| crystal | symmetry | system | theory | remark | result | experiment |
|---|---|---|---|---|---|---|
| copper aluminum bromide CuAlBr4 | P-42c, tetragonal | - | GW (G₀W₀@r²SCAN) | - | calculated minimum direct band gap 4.84 eV; calculated electronic band gap E_g with SOC included 4.74 eV; calculated min. direct gap (incl. SOC) 4.82 eV | optical gap = 4.39 eV (powder, diffuse reflectance onset) |
| strontium tantalum molybdenum oxide Sr3Ta2MoO9 | P-3m1, trigonal | - | DFT-r2SCAN | - | stiffness constant D in the magnon dispersion E = Dq² 918 meV Å²; exchange stiffness A 3.7 pJ/m | - |
| Ca6GeO8 | Fm-3m | holes | HSE06+SOC | - | thermoelectric power (TEP) at 600 K with doping of 1e+18 per cubic centimetre 831 uV/K; thermoelectric power (TEP) at 600 K with doping of 1e+19 per cubic centimetre 633 uV/K; thermoelectric power (TEP) at 600 K with doping of 1e+20 per cubic centimetre 434 uV/K; thermoelectric power (TEP) at 600 K with doping of 1e+21 per cubic centimetre 237 uV/K | - |
| Ba2Ca(BO3)2 | C2/m | - | DFT-r2SCAN | - | mean linear expansion coefficient α at 100 K 7.9 ×10⁻⁶ K⁻¹; mean linear expansion coefficient α at 200 K 11.5 ×10⁻⁶ K⁻¹; mean linear expansion coefficient α at room temperature 12.8 ×10⁻⁶ K⁻¹; mean linear expansion coefficient α at 400 K 13.4 ×10⁻⁶ K⁻¹; mean linear expansion coefficient α at 500 K 13.8 ×10⁻⁶ K⁻¹; mean linear expansion coefficient α at 700 K 14.2 ×10⁻⁶ K⁻¹ | - |
| Cmc21 Bi2GeO5(100) on Cmcm Ta3N5(110) | - | - | r²SCAN+rVV10 with HSE06 band edges | this method missed its lab check | conduction-band offset (film minus the substrate) -0.42 eV | - |
| intermetallic La2IrCuSn4 | Amm2, orthorhombic | - | DFT-r2SCAN | - | V_zz at the Ir nucleus -2.56 ×10²¹ V/m²; asymmetry parameter of the electric field gradient at Ir 0.09; abs(C_Q) for Ir 50.4 MHz; highest Ir NQR frequency 25.3 MHz; asymmetry parameter of the electric field gradient at Cu 0.48 | - |
| lanthanum yttrium manganese silicide LaYMn4Si4 | P4/mmm, tetragonal | - | r²SCAN+SOC | - | magnetic anisotropy energy density 0.38 MJ/m³; E_MAE 0.10 meV per magnetic atom | - |
| Ca3PuN4 | C2/m | - | r²SCAN shifted to the HSE06 gap | - | refractive index along the c axis at 589 nm 2.69; RI (589 nm, ⊥ bc plane) 2.94; refractive index at 589 nm for light polarized along b 3.15 | - |
| intermetallic NiPtZn2 | P4/mmm, tetragonal | - | DFT-r2SCAN | - | V_zz at the Pt nucleus 16.9 ×10²¹ V/m²; asymmetry parameter of the electric field gradient at Pt 0.00 | - |
| intermetallic DyHg2 | P6/mmm, hexagonal | - | DFT-r2SCAN | - | V_zz at the Hg nucleus 32.9 ×10²¹ V/m²; asymmetry parameter of the electric field gradient at Hg 0.00; abs(C_Q) for Hg 308 MHz; highest Hg NQR frequency 154 MHz | - |
| pyrochlore La2Zr2O7 (110) covered by cubic PbSe (110) | - | - | r²SCAN+rVV10 with HSE06 band edges | this method missed its lab check | conduction-band offset (film minus the substrate) -2.78 eV | - |
| yttrium iridium hydride YIrH5 | Immm, orthorhombic | 193Ir Mössbauer spectrum | DFT-r2SCAN | - | nuclear quadrupole splitting of Ir 5.95 mm/s; V_zz at the Ir nucleus 38.3 ×10²¹ V/m²; asymmetry parameter of the electric field gradient at Ir 0.20 | - |
| ordoñezite (ZnSb2O6) | - | W replacing Sb, at the chemical potential limit most favorable to the defect | r²SCAN with HSE06 band edges | further charges may be stable | formation energy ΔE_f with the Fermi level at the center of the bandgap -0.73 eV | - |
| tetragonal ZnSnAs2 (100) covered by cubic InP (100), fit 2 | - | - | DFT-HSE06 | not checked against measurements | valence-band offset (film minus the substrate) -0.48 eV; conduction-band offset (film minus the substrate) 0.24 eV | - |
| lutetium niobium chloride LuNb6Cl18 | R-3, rhombohedral | - | r²SCAN+rVV10 | - | mean atomic volume 25 Å³/atom | - |
| RbAu(SeO4)2 | C2/m | at 300 K | DFT-r2SCAN | - | median mean free path of heat-carrying phonons 3.5 nm; median relaxation time of heat-carrying phonons 2.0 ps | - |